First-principles data

Calculations on AlGa₃AsSb₃ (R3m) with PBEsol yield a calculated occupied-unoccupied gap of 0.140 eV. With r²SCAN, we obtain for Pb substituting for Mg in Li2Mg (Cmcm) (1 in 12) a N(E) within ~0.4 eV of E_F of 0.419 states/eV per atom. Calculations on the (11-20) surface of SrFCl (P63/mmc) (8.2 Å film) with PBE+D3 (remark: doubtful: it includes the strain energy of another functional's geometry) yield a specific surface energy of 0.61 J/m². Calculations on Al₂Ru₆Nb₃Ti(101̄0) (P3̄m1) (thickness t = 11.3 Å) with rev-vdW-DF2 yield a calculated band-gap energy of 0.00 eV. Calculations on alpha-quartz SiO₂(0001) (thickness t = 5.5 Å) with PBE (remark: doubtful: it includes the strain energy of another functional's geometry) yield a specific surface energy of 2.28 J/m². When SiO2 (quartz, P3121) is measured, the mean surface energy is 0.78 J/m² (powder). Calculations on Ni₂LaSi(112̄0) (R3̄m) (thickness t = 4.0 Å) with MACE-MPA-0 (machine-learned potential) yield a specific surface energy of 1.33 J/m². Calculations on VAlC₂(112̄0) (P6₃mc) (thickness t = 8.2 Å) with PBEsol yield a specific surface energy of 2.21 J/m². Calculations on AlGaAu(110) (F4̄3m) (thickness t = 6.5 Å) with PBE yield a N(E) within ~0.2 eV of E_F of 0.408 states/eV per atom. With r2SCAN+D3(BJ), we obtain for the (001) surface of Al (Fm-3m) (18.1 Å film) a specific surface energy of 1.37 J/m². Experimentally, Al (fcc, Fm-3m) has a mean surface energy of 1.169 J/m² (polycrystal, ultrasonic measurement). With MEAM (force field), we obtain for PdFe(101̄0) (P6₃/mmc) (thickness t = 7.0 Å) a specific surface energy of 1.81 J/m². Calculations on TiZrO₄ (C2/m) with PBEsol yield a minimum nearest-neighbour distance of 1.819 angstrom. With PBEsol, we obtain for ZrHfSi₂O₈ (I4̄m2) (remark: doubtful: it includes the strain energy of another functional's geometry) an E_f of -3.20 eV per atom. Calculations on B1 ZrC(001) (thickness t = 14.1 Å) with WC (remark: doubtful: it includes the strain energy of another functional's geometry) yield a specific surface energy of 1.83 J/m². In the lab, ZrC (Fm-3m) shows a mean surface energy of 0.9 J/m². With MACE-MPA-0 (machine-learned potential), we obtain for InTi₂N₃ (P3̄m1) a volume per atom of 10.7 Å3/atom. With r2SCAN+D3(BJ), we obtain for MoNbS₂Se₂ (P3m1) a lattice constant a of 3.316 angstrom and a unit-cell parameter c of 25.05 angstrom. With r²SCAN, we obtain for FeB-type TiSi a lattice constant a of 6.512 angstrom, a lattice constant b of 3.635 angstrom and a unit-cell parameter c of 4.992 angstrom. As measured, it has a = 6.55, b = 3.64, c = 4.99 Å (published cell of synthetic TiSi, on the paper's own axes).